Formula & Space group & Case & Method & Volume [Å³/atom] & experiment \\
\hline
Ti2NbAl5 & Pmm2 & - & r2SCAN+rVV10 & 15.9 & - \\
lanthanum yttrium oxide & P3̄m1 & at 2.5 GPa & PET-OMat-S (machine-learned potential) & 14.9 & - \\
LaPtGa₂Al & Imm2 & - & DFT-LDA & 19.3 & - \\
Fr2NaTlF6 & Fm-3m & - & DFT (PBEsol) & 18.7 & - \\
WMoN & P4/nmm & - & hybrid DFT (HSE06) & 11.8 & - \\
ordered Ti₂Mg₀.₂₅Cd₀.₇₅ & C2/m & - & DFT (PBEsol) & 17.7 & - \\
HfCu₄Zn & F4̄3m & - & MACE-MPA-0 (machine-learned potential) & 13.6 & - \\
Sc₂Si₄O₁₁ & P1̄ & - & rVV10 & 14.7 & - \\
SrPtSn₃ & Fmm2 & - & optB88-vdW & 27.7 & - \\
potassium hexafluoroarsenate & R3̄ & - & LAK & 13.0 & volume = 14.17 Å³/atom (291 K, diffraction) \\
GaAl₂P₃ & Imm2 & -1% uniaxial strain along [100] & PET-OMat-S+D3(BJ) (machine-learned potential) & 20.1 & - \\
ordered InP₀.₇₅Sb₀.₂₅ & Pmm2 & - & rVV10 & 29.1 & - \\
ordered Rb₀.₅Na₀.₅ZnP & P3̄m1 & - & SevenNet-0 (machine-learned potential) & 23.9 & - \\
chalcopyrite magnesium germanium phosphide & - & -1% biaxial strain in the (100) plane & DFT (r2SCAN) & 21.8 & - \\
In₂Al₅Sb₄As₃ & R3m & - & hybrid DFT (HSE06) & 28.1 & - \\
cobalt distannide & I4/mcm & +2.4% uniaxial strain along [100] & PET-OMat-S (machine-learned potential) & 18.9 & unstrained CoSn2 (I4/mcm): volume = 18.42 Å³/atom (diffraction) \\